Calculated properties

Calculations on L12 Pt3Sn (space group Pm-3m) with PET-OMAD-S (machine-learned potential) (remark: without LO-TO splitting) yield an ω_max(Γ) of 171 cm^-1. With DFT-PBEsol, we obtain for the yttrium ruthenium phosphide YRu2P2 (space group I4/mmm, #139) (remark: without LO-TO splitting) an ω_max(Γ) of 435 cm^-1. With DFT-PBEsol, we obtain for iridium oxide (IrO2) (space group P42/mnm, #136) (remark: without LO-TO splitting) an ω_max(Γ) of 758 cm^-1. Experimentally, it has a highest zone-centre phonon of 752 cm⁻¹ (rutile, A1g, highest of Raman-active modes only, Raman scattering). Calculations on hexagonal close-packed titanium with DFT-PBEsol (remark: without LO-TO splitting) yield an ω_max(Γ) of 191 cm^-1. With CHGNet 0.3.0 (machine-learned potential), we obtain for fluorite-type AuGa2 (-1.2% strain applied along the [001] axis) (remark: without LO-TO splitting) an ω_max(Γ) of 97 cm^-1. Calculations on intermetallic AuCd (space group P63/mmc, #194) with SevenNet-l3i5 (machine-learned potential) (remark: without LO-TO splitting) yield an ω_max(Γ) of 148 cm^-1. Calculations on B2 RhAl (space group Pm-3m) (at 1.5 GPa) with DFT-PBEsol (remark: without LO-TO splitting) yield an ω_max(Γ) of 295 cm^-1. With PET-OMAD-S (machine-learned potential), we obtain for the strontium copper phosphide SrCuP (space group P63/mmc, #194) (remark: without LO-TO splitting) an ω_max(Γ) of 267 cm^-1. Calculations on wurtzite zinc oxide (P = 12 GPa) with PET-OMAD-S (machine-learned potential) (remark: without LO-TO splitting) yield an ω_max(Γ) of 581 cm^-1. Experiment gives ZnO (P63mc) at ambient pressure a highest zone-centre phonon of 551.7 cm⁻¹ (single crystal, 10 K, inelastic neutron scattering). With PET-OMAD-S (machine-learned potential), we obtain for AlB2-type hafnium diboride (P = 2.5 GPa) (remark: without LO-TO splitting) an ω_max(Γ) of 774 cm^-1. With PET-OMAD-S (machine-learned potential), we obtain for B32 LiZn (remark: without LO-TO splitting) an ω_max(Γ) of 411 cm^-1. Calculations on the tungsten platinum silicide WPtSi (space group F-43m, #216) with PET-OMat-S (machine-learned potential) (remark: without LO-TO splitting) yield an ω_max(Γ) of 204 cm^-1. Calculations on TiWRuC (space group P63mc) with DFT-PBEsol (remark: without LO-TO splitting) yield an ω_max(Γ) of 691 cm^-1. With DFT-PBEsol, we obtain for Al3AsSb2 (space group P3m1, #156) (-3% strain applied along the [0001] axis) (remark: without LO-TO splitting) an ω_max(Γ) of 364 cm^-1. Calculations on 4H-germanium (P63/mmc symmetry prior to optimization) with DFT-PBEsol (remark: without LO-TO splitting) yield an ω_max(Γ) of 283 cm^-1. As measured, Ge (diamond cubic, Fd-3m) has a highest zone-centre phonon of 300.5 cm⁻¹ (300 K, micro-Raman spectroscopy). With DFT-PBE, we obtain for intermetallic AgSn3 (space group I4/mmm, #139) (remark: without LO-TO splitting) an ω_max(Γ) of 110 cm^-1.